With HSEsol, we obtain for PrN (space group Fm-3m) a magnetization M of 0.93 Bohr magnetons per atom. With DFT (PBE), we obtain for trigonal TiO₂ (space group No. 152) (+1% uniaxial strain along [0001]) a calculated direct gap Eg,dir of 3.416 eV. Experimentally, unstrained TiO2 (anatase, I41/amd) has a smallest direct gap of 3.98 eV (experiment quoted from earlier work). With MACE-MPA-0+D3(BJ) (machine-learned potential), we obtain for rhombohedral Pb₃ZnS₄ (space group No. 166) (at 2 GPa) a V/N of 22.5 Å^3/atom. With DFT (PBE), we obtain for cubic Sc₂O₃ (space group No. 206) (+1.12% shear strain between [001] and [110]) an average distance from each atom to its closest neighbor of 2.098 Å, a smallest first-neighbour distance of scandium of 2.087 Å and a longest Sc bond length in the first coordination shell of 2.181 Å. With DFT (PBE), we obtain for tetragonal La₂WO₆ (space group No. 121) (+2% biaxial strain in the (001) plane, other dimensions held) a strain energy of 8.618 meV per atom and a mean in-plane stress σ∥ (positive = tensile) of 3.866 GPa. Calculations on orthorhombic FeB (space group No. 62) (+2% biaxial strain in the (010) plane) with vdW-DF-cx yield a magnetization M of 0.58 Bohr magnetons per atom. In the lab, unstrained FeB (beta-FeB type, Pnma) shows a saturation moment per atom of 0.55 μB (4 K, magnetometry). With PET-OMat-S (machine-learned potential), we obtain for hexagonal ZrNbN₂ (space group No. 187) (+2.4% uniaxial strain along [11-20]) a strain energy of 7.976 meV per atom and a σ (uniaxial, tension positive) of 9.447 GPa. With DFT (PBEsol), we obtain for tetragonal In₂GaAs₃ (space group No. 119) (+2.4% biaxial strain in the (001) plane) a strain energy of 7.118 meV per atom and a mean in-plane stress σ∥ (positive = tensile) of 1.788 GPa. Calculations on monoclinic WMo₆CrN₈ (space group No. 6) with DFT (PBE) (remark: doubtful: it includes the strain energy of another functional's geometry) yield a formation energy of -0.36 eV/atom. With DFT (r2SCAN), we obtain for trigonal AgGaOS (space group No. 156) a D(E) averaged from about 0.2 eV below to about 0.2 eV above EF of 0.363 states/eV per atom and a Fermi velocity averaged over the Fermi surface of 2.698 10⁵ m/s. Calculations on tetragonal AuIn₃ (space group No. 139) with SevenNet-l3i5 (machine-learned potential) yield a formation energy of -0.02 eV/atom. Calculations on cubic WCu (space group No. 221) with DFT (PBEsol) yield a V/N of 13.5 Å^3/atom. Calculations on orthorhombic Al₄P₂AsSb (space group No. 25) with DFT-LDA (remark: without LO-TO splitting) yield a maximum zone-center phonon frequency (no LO-TO splitting) of 407 cm⁻¹. Calculations on In2AlP3 (space group P3m1) with RPBE yield a calculated direct gap Eg,dir of 1.379 eV. Calculations on orthorhombic Hf₃Nb₅N₈ (space group No. 42) (+3% biaxial strain in the (001) plane, other dimensions held) with DFT (PBE) (remark: doubtful: the average over energy may be far from the value at the Fermi level itself, and can even change the other way) yield a D(E) averaged from about 0.4 eV below to about 0.4 eV above EF of 0.350 states/eV per atom. Calculations on orthorhombic Pb₄Mn₂O₇ (space group No. 64) with PBE+U yield a magnetization M of 0.61 Bohr magnetons per atom. Calculations on SnSi4C5 (space group P3m1) (at 1.5 GPa) with WC yield a calculated direct gap Eg,dir of 2.145 eV. With hybrid DFT (HSE06), we obtain for an atomically thin sheet of AlVTe₄ (remark: not the ground state; doubtful: this k-mesh is coarse for a metal) a WF of 4.85 eV. With PET-OMAD-S (machine-learned potential), we obtain for layered LiCoO₂ (+0.5% uniaxial strain along [0001]) (remark: without LO-TO splitting) a maximum zone-center phonon frequency (no LO-TO splitting) of 594 cm⁻¹. In experiments on unstrained LiCoO2 (rhombohedral layered, R-3m), the highest zone-centre phonon is 595 cm⁻¹ (Raman spectroscopy). Calculations on w-BAs with DFT (PBEsol) yield a lattice parameter a of 3.361 Å, a c of 5.565 Å, a theoretical density of 5.229 g cm⁻³, an average distance from each atom to its closest neighbor of 2.063 Å, a smallest first-neighbour distance of boron of 2.063 Å and a longest B bond length in the first coordination shell of 2.082 Å. Experiment gives BAs (F-43m) a density of 5.22 g/cm³. Calculations on monoclinic Sc₂GaAlO₆ (space group No. 8) (+1.5% uniaxial strain along [100]) with SCAN (remark: doubtful) yield a hole effective mass (harmonic mean over directions) of 2.041 m_0. Calculations on hexagonal MnTe (space group No. 194) (+1% biaxial strain in the (11-20) plane) with DFT-LDA (remark: doubtful) yield a D(E) averaged from about 0.2 eV below to about 0.2 eV above EF of 0.211 states/eV per atom. With GLLB-SC, we obtain for orthorhombic GeSe (-1% biaxial strain in the (100) plane) a calculated direct gap Eg,dir of 1.576 eV. Measurements on unstrained GeSe (Pnma) find a smallest direct gap of 1.15 eV (single crystal, room-temperature absorption). With DFT (PBEsol), we obtain for cubic HfSiO₄ (space group No. 216) a theoretical density of 3.205 g cm⁻³, an average distance from each atom to its closest neighbor of 1.685 Å, a lattice parameter a of 8.246 Å and a mean bond length between the Hf site and its 4 nearest neighbours of 1.936 Å. Experiment gives HfSiO4 (phase not stated) a density of 6.97 g/cm³.